PBE+D3(BJ) run on TaPtSe4 (P2/m) finished: crystallographic density Dx = 8.813 g/cm^3, average nearest-neighbor distance = 2.556 angstrom, lattice parameter a = 5.747 angstrom, unit cell dimension b = 3.628 angstrom, unit-cell edge length c = 6.253 angstrom, β (conventional cell) = 90.50 °
DFT (LDA) run on GaTaO4 (P3_121) finished: calculated electronic band gap = 4.52 eV [experimental value: GaTaO4 (P2/c): band gap = 4.61 eV (powder, diffuse reflectance)]
PET-MAD-S 1.6 (machine-learned potential) run on ZnSnSSe (P4/mmm) finished: shear modulus (VRH average) = 29.36 GPa, VRH-averaged elastic modulus E = 76.36 GPa, elastic constant C11 = 111.3 GPa, elastic constant C12 = 59.30 GPa, elastic constant C13 = 33.04 GPa, elastic constant C33 = 104.7 GPa
DFT-PBE run on La2SSe2 (P-6m2), (10-10) plane strained biaxially by +2.4% finished: calculated min. direct gap = 1.585 eV
DFT-PBE run on TiWSi4 (Amm2) finished: average volume per atom = 14.2 Å3/atom
optB88-vdW run on ordered TiPtGe0.5Si0.5 (R3m), (11-20) plane strained biaxially by -1% finished: hole effective mass (harmonic mean over directions) = 0.768 m0
PBE+U run on GdMn4Al8 (I4/mmm) finished: formation energy = -0.34 eV/atom
PBE+D3(BJ) run on MoSSe (P-6m2) finished: average volume per atom = 18.4 Å3/atom
DFT-r2SCAN run on HfSiO4 (P-3m1) finished: average volume per atom = 22.1 Å3/atom [experimental value: HfSiO4 (I41/amd): volume = 10.73 Å³/atom (diffraction)]
DFT (LDA) run on Tl2TeCl6 (Fm-3m) finished: hole effective mass (harmonic mean over directions) = 5.334 m0
DFT-r2SCAN run on ordered Cd0.5Zn0.5S0.5Se0.5 (P3m1), (11-20) plane strained biaxially by +1.5% finished: hole effective mass (harmonic mean over directions) = 0.392 m0, energy difference ΔE with respect to the unstrained lattice = 3.134 meV/atom, mean in-plane stress σ∥ (positive = tensile) = 1.547 GPa
HSE06@PBE run on ordered Na2Mo0.5W0.5O4 (F-43m), under uniaxial strain of +2.4% in the [110] direction finished: calculated min. direct gap = 6.374 eV
PET-OMat-S (machine-learned potential) run on cubic BaSi2 (P4_132) finished: formation energy = -0.30 eV/atom [experimental value: BaSi2 (Pnma): formation enthalpy = -0.484 eV/atom (powder, Knudsen effusion vapour pressures)]
r2SCAN+D4 run on TeBr2 (P42/mnm) finished: hole effective mass (harmonic mean over directions) = 1.122 m0
MACE-MPA-0 (machine-learned potential) run on Re3Co5 (Pmm2) finished: formation energy = 0.10 eV/atom
PBE+U run on MgGdP2 (I4_1/amd) finished: formation energy = -0.72 eV/atom
DFT-PBE run on rock-salt YAs (Fm-3m), under uniaxial strain of -2.25% in the [001] direction (remark: without LO-TO splitting) finished: highest-frequency Γ mode without LO–TO splitting = 206 cm⁻¹
DFT-PBE run on Lu2Ge2O5 (P-3m1), pressurized to 8 GPa finished: lattice parameter a = 3.350 angstrom, unit-cell edge length c = 12.18 angstrom, crystallographic density Dx = 8.069 g/cm^3, average nearest-neighbor distance = 2.235 angstrom, smallest first-neighbour distance of germanium = 2.352 angstrom, maximum distance from Ge to its first-shell neighbors = 2.377 angstrom
DFT-r2SCAN run on ordered W0.5Mo1.5Ta0.5Nb0.5 (Cmm2) finished: average volume per atom = 16.4 Å3/atom
DFT-PBE run on La3Ru6Fe2C6 (Fmmm) finished: net magnetic moment μ = 0.00 Bohr magnetons per atom
DFT-r2SCAN run on TiSi (P4/nmm) (remark: doubtful) finished: average vF = 2.911 10⁵ m/s
DFT-PBEsol run on W4MoN5 (P-6m2), +3% uniaxial strain along [0001] finished: ⟨ε⊥⟩ = -0.861 %
DFT-PBEsol run on Co2Pt5NiSi8 (Cm), under uniaxial strain of +2% in the [100] direction finished: average volume per atom = 13.7 Å3/atom
DFT (LDA) run on GeSi2 (P-3m1), (0001) plane strained biaxially by -2% finished: lowest q = 0 optical phonon frequency ν_opt (minus sign if imaginary) = 74.01 cm⁻¹